DFT results

We ran r2SCAN meta-GGA on ScRh<sub>2</sub>Al (Fm-3m, #225) and found that its modulus of elasticity in shear is 95.8 GPa and its elastic modulus is 244 GPa. We ran HSE06 hybrid DFT on Na4SiS4 (P-421c) and found that its calculated direct band gap is 3.98 eV. When NbVBr2Cl4 (C2) is calculated with r²SCAN+U+rVV10, the volume per atom is 25.4 A^3/atom. When NaLiO (Pnma, #62) is calculated with r2SCAN meta-GGA, the ρ<sub>calc</sub> is 2.61 g cm⁻³, the signed distance to the hull of all other phases (positive above) is 39 meV atom⁻¹ and the crystal binding energy relative to isolated atoms is 3.46 eV atom⁻¹. When K<sub>4</sub>V<sub>2</sub>O<sub>7</sub> (C2/m, #12) (NSP calculation) is calculated with r²SCAN+U, the ΔH<sub>f</sub> is -2.39 eV atom⁻¹. We ran HSE06 hybrid DFT on Lu<sub>2</sub>BiOF<sub>7</sub> (Cm, #8) and found that its ΔH<sub>f</sub> is -3.50 eV atom⁻¹. We ran r²SCAN+U on V4HO5 (C2) and found that its max. atomic moment is 1.73 μB, its volume magnetization μ<sub>0M</sub> is 0.00 T and its energy change from FM to the most stable non-FM ordering is -61.1 meV per magnetic atom. When Y<sub>2</sub>NiIr<sub>6</sub> (R-3m, #166) is calculated with r2SCAN meta-GGA, the ρ<sub>calc</sub> is 15.10 g cm⁻³, the signed distance to the hull of all other phases (positive above) is 12 meV atom⁻¹, the crystal binding energy relative to isolated atoms is 6.76 eV atom⁻¹ and the DOS at E<sub>F</sub> is 0.78 per eV per atom. Experimentally, NaSbS2 (monoclinic, C2/c) has a band gap of 1.73 eV (powder, 300 K, UV-Vis diffuse reflectance). We ran HSE06 hybrid DFT on NaSbS2 (Pc) and found that its calculated bandgap energy is 1.23 eV. We ran r2SCAN meta-GGA on Fe7Rh (Im-3m) and found that its volume per atom is 12.2 A^3/atom. When Na<sub>2</sub>CuBe<sub>3</sub>As<sub>3</sub> (Imm2, #44) is calculated with r²SCAN+rVV10, the ρ<sub>calc</sub> is 4.13 g cm⁻³, the signed distance to the hull of all other phases (positive above) is 91 meV atom⁻¹ and the crystal binding energy relative to isolated atoms is 3.34 eV atom⁻¹. We ran DFT (PBE) on URu2In (Pa-3) and found that its volume per atom is 19.8 A^3/atom. We ran r²SCAN+rVV10 on Li<sub>2</sub>SrCaH<sub>6</sub> (R32, #155) and found that its ΔH<sub>f</sub> is -0.60 eV atom⁻¹. When RbAg<sub>2</sub>VSe<sub>4</sub> (Pma2, #28) is calculated with r²SCAN+rVV10, the net spin moment is 0.00 μ_B/atom. When KGeH3 (P21/m) is calculated with HSE06 hybrid DFT, the calculated direct band gap is 3.25 eV. We ran r²SCAN+U on alpha-AgVO<sub>3</sub> and found that its net spin moment is 0.00 μ_B/atom. We ran r2SCAN meta-GGA on Na<sub>8</sub>Ag<sub>2</sub>Hg<sub>2</sub>S<sub>7</sub> (Fmm2, #42) and found that its ρ<sub>calc</sub> is 3.87 g cm⁻³ and its crystal binding energy relative to isolated atoms is 2.66 eV atom⁻¹. We ran PBE against the same mixture on ordered Sn<sub>0.6</sub>Ge<sub>0.4</sub>O<sub>2</sub> (P2<sub>1</sub>/c, #14) (compare: mixture) and found that its PBE energy relative to the mixture of competing phases is 54 meV atom⁻¹. When Ti<sub>3</sub>Ni<sub>3</sub>GaSi<sub>2</sub> (P-62m, #189) is calculated with DFT (PBE), the ΔH<sub>f</sub> is -0.71 eV atom⁻¹. When Ti2NbRu (P4/mmm) is calculated with DFT (PBEsol), the net spin moment is 0.00 μ_B/atom. When Ba<sub>6</sub>NiSnGe (Immm, #71) is calculated with DFT (PBE), the volume per atom is 41.1 A^3/atom. As measured, AgEuSeF (P4/nmm) has a volume of 19.89 Å³/atom (293 K, diffraction). When AgEuSeF (P4/nmm) is calculated with r2SCAN meta-GGA, the volume per atom is 19.7 A^3/atom. We ran r²SCAN+D4 on GaN2Cl3 (P63mc) and found that its ρ<sub>calc</sub> is 2.19 g cm⁻³ and its signed distance to the hull of all other phases (positive above) is 55 meV atom⁻¹. When YCr<sub>4</sub>Fe<sub>8</sub> (I4/mmm, #139) is calculated with DFT (PBEsol), the ΔH<sub>f</sub> is -0.01 eV atom⁻¹.